Benchmark for UIn3 (Pm-3m)

Lattice constant a. Calculations give 4.558 Å with DFT-PBEsol. Measurements give 4.606 Å (AuCu3 type), 4.61 Å (AuCu3 type, given as U-U distance) and 4.601 Å (AuCu3-type cubic, quoted from earlier work).

Formation energy. Calculations give -0.309 eV/atom with DFT-r2SCAN. In the lab it is -63.7 kJ/mol, or -0.165 eV/atom (formation enthalpy, AuCu3 type, 298 K, dynamic differential calorimetry).

Debye temperature. Calculations give 249.5 K with DFT-PBEsol, 240 K with DFT-r2SCAN and 167.8 K with SevenNet-0 (machine-learned potential). Measurements give 174 K (AuCu3 type, powder, 0 K, calorimetric, approximate, not corrected for antiferromagnetic contribution, low-temperature specific heat).

Volume. Calculations give 25.09 Å³/atom with SevenNet-0 (machine-learned potential), 23.67 Å³/atom with DFT-PBEsol and 24.82 Å³/atom with DFT-r2SCAN. Measurements give 24.35 Å³/atom (diffraction).

Band gap. Calculations give 0.00 eV with DFT (LDA), 0.00 eV with PBEsol+SOC, 0.00 eV with DFT-HSE06, 0.00 eV with mBEEF, 0.00 eV with DFT-PBEsol and 0.00 eV with DFT-r2SCAN. In the lab it is 0 eV (a metal, no gap).